Q: What does r²SCAN give for Hf6Ni16Ge7 (Fm-3m, cubic)?
A: The magnetic moment is 0.0 μB per atom.

Task: estimate the HSE result for Tl2ZnSnS4 (I-42m, tetragonal).
Answer: calculated bandgap energy 1.3 eV

Q: What does r²SCAN, with independent particles give for RbCr3S5 (C2/m) (gap: own, wavelength: 365, period: 100, width: 30, height: 150)?
A: The n (film, λ = 365 nm) is 2.79 and the Im(ñ) of the film at 365 nm is 1.29.

Q: What does r²SCAN+rVV10 give for a (100)-oriented cubic aluminum trifluoride surface (differently terminated) (remark: may be polar)?
A: The surface energy is 3.0 J m⁻².

Task: estimate the PBE0 result for RbThF5 (P21/c).
Answer: magnetic moment 0.0 μB per atom

Q: What does r²SCAN give for CaIn5O8 (R-3m, rhombohedral)?
A: The calculated bandgap energy is 0.0 eV.

Q: What does r²SCAN+rVV10 give for Cu2AlBSe4 (I-4, tetragonal)?
A: The mean atomic volume is 19 A^3/atom.

Task: estimate the r²SCAN+rVV10 result for Ba2LaBiO6 (C2/m).
Answer: magnetic moment 0.0 μB per atom

Q: What does time-dependent r²SCAN give for Ba2YIrO6 (Fm-3m, cubic)?
A: The TDDFT principal electron energy-loss peak position is 26.5 eV.

Task: estimate the r²SCAN+rVV10 result for a (111)-oriented Hf2CuGe4 surface (Cmcm, orthorhombic).
Answer: surface energy 1.8 J m⁻²

Q: What does r²SCAN+rVV10 give for MgP2 (C2/m)?
A: The magnetic moment is 0.0 μB per atom.

Task: estimate the ensemble Monte Carlo (on r²SCAN's valleys corrected by HSE06) result for delafossite copper(I) aluminate (R-3m, rhombohedral).
Answer: electron ⟨v⟩ over the first 50 nm travelled at F = 300 kV/cm 1.60 10⁷ cm/s and electron drift velocity at 300 kV/cm 1.62 10⁷ cm/s

Task: estimate the r²SCAN result for a (301)-oriented Fe5Co4 surface (I4/mmm, tetragonal).
Answer: surface energy 2.6 J m⁻²

Task: estimate the HSE result for dinitrogen monoxide (Pnma, orthorhombic).
Answer: calculated minimum direct band gap 7.63 eV

Q: What does r²SCAN give for the (001) surface of CuV2Te4 (C2/m)?
A: The work function φ is 4.9 eV.

Q: What does r²SCAN give for a (211)-oriented Tc8Rh surface (I4/mmm, tetragonal)?
A: The work function φ is 4.3 eV.

Task: estimate the HSE06 with spin-orbit coupling result for SiSe (Pnma).
Answer: difference between the direct and fundamental band gaps (HSE06+SOC) 0.33 eV and SOC-induced band gap narrowing (HSE06) 0.01 eV

Q: What does r²SCAN+rVV10 give for ZrTi3As2 (I4mm)?
A: The mean atomic volume is 17 A^3/atom.

Task: estimate the r²SCAN result for Zr5O2 (C2/m, monoclinic).
Answer: compression modulus 149 GPa

Q: What does an optimally tuned hybrid with spin-orbit coupling give for chalcopyrite cadmium silicon diarsenide?
A: The calculated bandgap energy is 1.4 eV.
Experimentally, it has a band gap of 1.6 eV.

Task: estimate the r²SCAN result for Y3CoO6 (R-3) (temperature: 300).
Answer: largest principal value of the r2SCAN BTE lattice thermal conductivity tensor at 300 K 12.81 W/m-K, mean κ_lat at 300 K with no phonon–isotope scattering (r2SCAN phonon BTE) 11.63 W/m-K, r2SCAN BTE 4ph share of heat-carrying phonon scattering at T = 300 K 2.1 %, phonon mean free path at 50% cumulative lattice thermal conductivity at 300 K (BTE, r2SCAN) 110.6 nm, κ_lat along the a axis at 300 K from the phonon Boltzmann equation in r2SCAN 12.81 W/m-K and phonon thermal conductivity along b at 300 K from r²SCAN Boltzmann transport calculations 12.81 W/m-K

Task: estimate the HSE result for calcium metatantalate (Pbcn, orthorhombic).
Answer: enthalpy of formation -3.1 eV/atom

Task: estimate the GGA-PBEsol result for Co3Pd4 (R-3m).
Answer: mean atomic volume 13 A^3/atom

Q: What does Boltzmann equation in r²SCAN give for Sn2MoO6 (P4_2/mnm, tetragonal)?
A: The relative coherence contribution to the lattice thermal conductivity at 300 K (BTE, r2SCAN) is 3.64 % and the mean ratio of phonon line width to phonon frequency at 300 K (DFT-BTE, r2SCAN) is 1.33 %.

Task: estimate the r²SCAN+rVV10 result for ordered Ga0.5Al0.5N (P3m1, trigonal).
Answer: κ_lat along the a axis at 300 K from the phonon Boltzmann equation in r2SCAN 220.40 W/m-K, phonon thermal conductivity along b at 300 K from r²SCAN Boltzmann transport calculations 220.40 W/m-K, c-axis phonon thermal conductivity κph at T = 300 K (Boltzmann transport equation, r²SCAN meta-GGA) 135.22 W/m-K, phonon mean free path at 50% cumulative lattice thermal conductivity at 300 K (BTE, r2SCAN) 524.3 nm, mean κ_lat at 300 K with no phonon–isotope scattering (r2SCAN phonon BTE) 206.77 W/m-K and r2SCAN BTE 4ph share of heat-carrying phonon scattering at T = 300 K 2.7 %

Q: What does r²SCAN+D4 give for BiSe2 (C2/m)?
A: The mean atomic volume is 28 A^3/atom.

Task: estimate the HSEsol result for ordered ZnTe0.5S0.5 (Cm, monoclinic).
Answer: enthalpy of formation -0.7 eV/atom

Task: estimate the r²SCAN+rVV10 result for wurtzite indium(III) phosphide (P6_3mc, hexagonal).
Answer: theoretical density 4.75 g/cm3, decomposition energy ΔEd (compound minus competing phases) -247 meV/atom and atomisation energy per atom 3.44 eV/atom
Experimentally, InP (sphalerite, F-43m) has a cohesive energy of 157.4 kcal/mol (heat of atomization from formation and evaporation heats). Experimentally, InP (zincblende, F-43m) has a density of 4.8 g/cm³.

Q: What does r²SCAN give for TiTaC2 (R-3m, rhombohedral)?
A: The mean atomic volume is 11 A^3/atom.

Q: What does r²SCANh give for NaMn3Cl8 (C2/m, monoclinic)?
A: The calculated minimum direct band gap is 1.08 eV, the theoretical density is 2.68 g/cm3 and the decomposition energy ΔEd (compound minus competing phases) is 20 meV/atom.

Task: estimate the r²SCAN+DMFT at 600 K with no U on the anions result for spinel CoCr2O4 (Fd-3m).
Answer: DMFT absorption onset (α = 5 μm⁻¹) in the insulating state 2.4 eV, α_sol (200 nm film, DMFT) 21.1 %, DMFT absorption coefficient at 633 nm 0.0 per μm, reflectance at a wavelength of 633 nm from dynamical mean-field theory 18 % and energy gap of the paramagnetic state in the DFT+DMFT calculation of optical properties 2.2 eV
Experimentally, CoCr2O4 (Fd-3m) has a band gap of 2.5 eV (single crystal, 10 K, optical conductivity onset from reflectivity).

Task: estimate the rev-vdW-DF2 result for Ba2CuO3 (Immm, orthorhombic).
Answer: theoretical density 6.29 g/cm3 and decomposition energy ΔEd (compound minus competing phases) -38 meV/atom